Calculated properties

MgZnO2 [P4/nmm] was studied in mBEEF, where its calculated E$_g$^dir equals 3.825 eV. Experimentally, MgZnO2 (alloy, P63mc) has a band gap of 4.5 eV (film).
Within HSE12, the SrY$_2$F$_8$(001) surface [C2] (10.3 Å film) is found to have a calculated E$_g$^dir of 9.137 eV.
The (100) surface of LuAgTe2 [P-421m] (13.7 Å film) was studied in HISS, where its calculated E$_g$^dir equals 1.793 eV.
Sn$_2$S$_2$SeTe [Pm] was studied in HSE12, where its calculated E$_g$^dir equals 0.780 eV.
Within rVV10, a (11$\bar{2}$0) surface slab of MgHgI$_2$ (about 8 Å thick (on the ordered crystal's own axes), with Cl for the outermost I) is found to have a calculated E$_g$^dir of 2.087 eV.
Ag$_3$PSe$_4$ [Pmn2$_1$] was studied in rVV10, where its calculated E$_g$^dir equals 0.440 eV.
Within HLE16, a nanosheet of AlPSiS [P3m1] (1 layer) is found to have a calculated E$_g$^dir of 2.956 eV.
The (11-20) surface of Mg2SeTe [R3m] (10.9 Å film) was studied in DFT-PBEsol, where its calculated E$_g$^dir equals 2.255 eV.
Within HSEsol, ZrSHBr [R3m] is found to have a calculated E$_g$^dir of 2.940 eV.
Within DFT (LDA), the (11-20) surface of delafossite ScCuO2 [R-3m] (4.8 Å film) is found to have a calculated E$_g$^dir of 2.094 eV. As measured, bulk ScCuO2 (3-layer polytype, R-3m) has an optical gap of 3.88 eV (powder, UV-vis absorption spectra).
Within hybrid DFT (HSE06), the LaSeF(11$\bar{2}$0) surface [P6$_3$/mmc] (4.2 Å film) is found to have a calculated E$_g$^dir of 2.748 eV. Measurements on bulk LaSeF (P63/mmc) find a band gap of 2.81 eV (powder, diffuse reflectance).
Within HSE06+D3, Bi$_2$Sb$_2$STe$_5$ [P2/m] is found to have a calculated E$_g$^dir of 0.470 eV and a direction-averaged hole mass m$_h$ (harmonic mean) of 0.127 m_e.
The (100) surface of CdHg3ZnSe5 [Imm2] (8.5 Å film) was studied in r2SCAN+D4, where its calculated E$_g$^dir equals 1.067 eV.
The (11-20) surface of AgInSeTe [R3m] (8.9 Å film) was studied in DFT (r2SCAN), where its calculated E$_g$^dir equals 0.621 eV.
the SbPS$_4$(110) surface [C222$_1$] (10.9 Å film) was studied in hybrid DFT (HSE06) (remark: doubtful: the cells may differ in a second way, such as a distortion that only some of them made, so their differences needn't come from the stated change), where its calculated E$_g$^dir equals 2.992 eV.
MoTe$_2$ [P$\bar{6}$m2] was studied in HSE12, where its calculated E$_g$^dir equals 1.613 eV and its direction-averaged hole mass m$_h$ (harmonic mean) equals 0.732 m_e. Experimentally, MoTe2 (P63/mmc) has a smallest direct gap of 1.06 eV (roughly, as the A exciton's energy, at an unstated temperature, by spectroscopic ellipsometry, on exfoliated multilayer flakes).
Mg$_2$Zn$_3$SSe$_4$ [R3m] was studied in HISS, where its calculated E$_g$^dir equals 3.139 eV and its direction-averaged hole mass m$_h$ (harmonic mean) equals 0.449 m_e.
the HgSbP(11$\bar{2}$0) surface [P3m1] (7.7 Å film) was studied in hybrid DFT (HSE06), where its calculated E$_g$^dir equals 0.676 eV.
Within HISS, the (11-20) surface of In2Al2BAs5 [R3m] (8.0 Å film) is found to have a calculated E$_g$^dir of 2.029 eV.
Within r2SCAN+D3(BJ), the RbZnP(11$\bar{2}$0) surface [P$\bar{6}$m2] (8.1 Å film) is found to have a calculated E$_g$^dir of 1.638 eV.
Within HSE12, the alpha-cristobalite BeF$_2$(001) surface (8.3 Å film) is found to have a calculated E$_g$^dir of 9.673 eV.
Within rVV10, a sheet of AgNCO [P21/m] (3 layers) is found to have a calculated E$_g$^dir of 3.099 eV.
Within hybrid DFT (HSE06), the Na$_3$NbSe$_4$(001) surface [I$\bar{4}$3m] (11.0 Å film) is found to have a calculated E$_g$^dir of 2.224 eV.
Within hybrid DFT (HSE06), the (100) surface of Na4OI2 [I4/mmm] (6.9 Å film) is found to have a calculated E$_g$^dir of 3.178 eV.
Within hybrid DFT (HSE06), the BeHgZnTe$_3$(010) surface [Imm2] (8.5 Å film) is found to have a calculated E$_g$^dir of 1.983 eV.
Within hybrid DFT (HSE06), the hexagonal K$_3$Bi(0001) surface [P6$_3$/mmc] (21.7 Å film) is found to have a calculated E$_g$^dir of 0.575 eV.
Within hybrid DFT (HSE06), the orthorhombic antiperovskite Ba$_3$GeO(100) surface (7.5 Å film) is found to have a calculated E$_g$^dir of 0.321 eV. Measurements on Ba3GeO (Pnma) find an optical gap of 0.58 eV (at an unstated temperature, by diffuse reflectance, on a polycrystal).
Within r2SCAN+D3(BJ), the YBiO$_4$(010) surface [C2/c] (11.0 Å film) is found to have a calculated E$_g$^dir of 1.570 eV.
Within hybrid DFT (HSE06), a (010) surface slab of MgTe (about 14 Å thick) is found to have a calculated E$_g$^dir of 3.265 eV.
Sr3SSe2 [Immm] was studied in WC, where its calculated E$_g$^dir equals 2.808 eV.
Within HSE12s, a sheet of Mo2Se3Te [P2/m] (3 layers) is found to have a calculated E$_g$^dir of 1.533 eV. As measured, Mo2Se3Te (alloy, P63/mmc) has an optical gap of 1.42 eV (1 layer, photoluminescence peak).
In2PbF4 [I4/mmm] was studied in hybrid DFT (HSE06), where its calculated E$_g$^dir equals 2.594 eV.